{"compound": "Rh2Si (001)", "space_group": "Pnma", "system": "outer planes as cut: Rh/Rh/Si/Rh at depths of 0.0/1.0/1.3/2.0 Å, axes: 5.5 × 3.9 × 7.4 Å", "method": "optB88-vdW//rev-vdW-DF2", "remark": "not checked against measurements", "work function [eV]": 4.62}
{"compound": "Ni2Si", "space_group": "Pnma", "system": "(011) surface, outer planes as cut: Ni2/Ni2/Ni2/Si2 at depths of 0.0/0.3/1.2/1.4 Å, axes: 5.0 × 3.7 × 7.0 Å", "lab value": "Ni2Si (Pnma): work function = 4.94 eV", "method": "optB88-vdW//rev-vdW-DF2", "remark": "not checked against measurements", "work function [eV]": 5.04}
{"compound": "Al", "space_group": "Fm-3m", "system": "cleavage through a sheet of In on Al sites in the (111) plane, 3.63 In per nm² or 1 per 4 primitive cells of the plane, neutral cell, cut between atomic planes 2.30 Å apart, with In on the relaxed surface after cleaving", "method": "DFT-r2SCAN", "work function (of the face with In) [eV]": 4.02}
{"compound": "CoSi2 (375)", "system": "CaF2 type, unreconstructed, vicinal of (111), intact Si-Co-Si terrace layer, 3rd lowest-energy edge (PBEsol, midpoint μ), min. CN = 4 at Co, ΔN_Si = −1 per period vs. bulk + terraces", "method": "RPBE on rescaled PBEsol geometries", "remark": "not checked against measurements", "work function [eV]": 4.53}
{"compound": "NiSi2 (111)", "space_group": "Fm-3m", "system": "outer planes as cut: Ni/Si/Si/Ni at depths of 0.0/0.8/2.4/3.1 Å", "lab value": "NiSi2 (Fm-3m): work function = 5.03 eV", "method": "RPBE//rev-vdW-DF2", "remark": "not checked against measurements", "work function [eV]": 4.03}
{"compound": "CuAl2", "space_group": "I4/mcm", "system": "(211) surface, outer planes as cut: Cu/Al/Al/Al at depths of 0.0/0.2/0.5/0.7 Å, axes: 6.0 × 6.0 × 4.9 Å", "method": "RPBE//rev-vdW-DF2", "remark": "not checked against measurements", "work function [eV]": 4.05}
{"compound": "Ni(111) under 1.5% of biaxial tension", "method": "RPBE", "work function [eV]": 4.81}
{"compound": "MoSi2", "system": "(2 2 -1) surface, C11b structure, unreconstructed, vicinal to (110), second lowest-energy edge termination in PBEsol at midway chemical potentials, whose least coordinated atom is Si with 5 neighbours, stoichiometric", "method": "RPBE on rescaled PBEsol geometries", "remark": "not checked against measurements", "work function [eV]": 4.16}
{"compound": "W", "space_group": "Im-3m", "system": "(3 3 -2) surface, off-cut from (110), not reconstructed", "method": "LDA on rescaled PBEsol geometries", "remark": "not checked against measurements", "work function [eV]": 4.47}
{"compound": "NbSi2 (11-20)", "space_group": "P6422", "system": "outer planes as cut: Si2/Nb2Si2/NbSi2/Si2 at depths of 0.0/0.1/1.3/2.4 Å", "lab value": "NbSi2 (P6222): work function = 4.34 eV", "method": "optB88-vdW//rev-vdW-DF2", "remark": "not checked against measurements", "work function [eV]": 4.37}
{"compound": "WSi2", "space_group": "I4/mmm", "system": "(211) surface, outer planes as cut: Si/Si/W/Si at depths of 0.0/0.5/0.9/1.4 Å, axes: 3.2 × 3.2 × 7.9 Å", "lab value": "WSi2 (I4/mmm): work function = 4.62 eV", "method": "RPBE//rev-vdW-DF2", "remark": "not checked against measurements", "work function [eV]": 4.96}
{"compound": "Ni2Al3 (0001)", "space_group": "P-3m1", "system": "outer planes as cut: Al/Ni/Al/Al at depths of 0.0/0.7/1.7/3.2 Å, axes: 4.0 × 4.0 × 4.9 Å", "method": "RPBE//rev-vdW-DF2", "remark": "not checked against measurements", "work function [eV]": 4.19}
{"compound": "CuAl", "space_group": "C2/m", "system": "(110) surface, outer planes as cut: Cu/Cu/Al/Cu at depths of 0.0/0.4/0.6/1.0 Å, axes: 12.1 × 4.1 × 6.9 Å", "method": "optB88-vdW//rev-vdW-DF2", "remark": "not checked against measurements", "work function [eV]": 4.64}
{"compound": "NiAl (110)", "space_group": "Pm-3m", "lab value": "work function = 4.81 eV (CsCl structure (B2), (110) face, photoemission low-energy cutoff)", "method": "RPBE//rev-vdW-DF2", "remark": "not checked against measurements", "work function [eV]": 4.63}
{"compound": "TiSi2", "space_group": "Fddd", "system": "(010) surface, outer planes as cut: Ti/Si/Si/Ti at depths of 0.0/0.7/1.4/2.1 Å, axes: 4.8 × 8.3 × 8.5 Å", "lab value": "TiSi2 (Fddd): work function = 4 eV", "method": "optB88-vdW//rev-vdW-DF2", "remark": "not checked against measurements", "work function [eV]": 3.49}
{"compound": "Ir(111) with 25% of its top-layer atoms replaced by Mn", "method": "DFT-PBEsol", "remark": "the added element's arrangement is assumed", "work function [eV]": 5.45}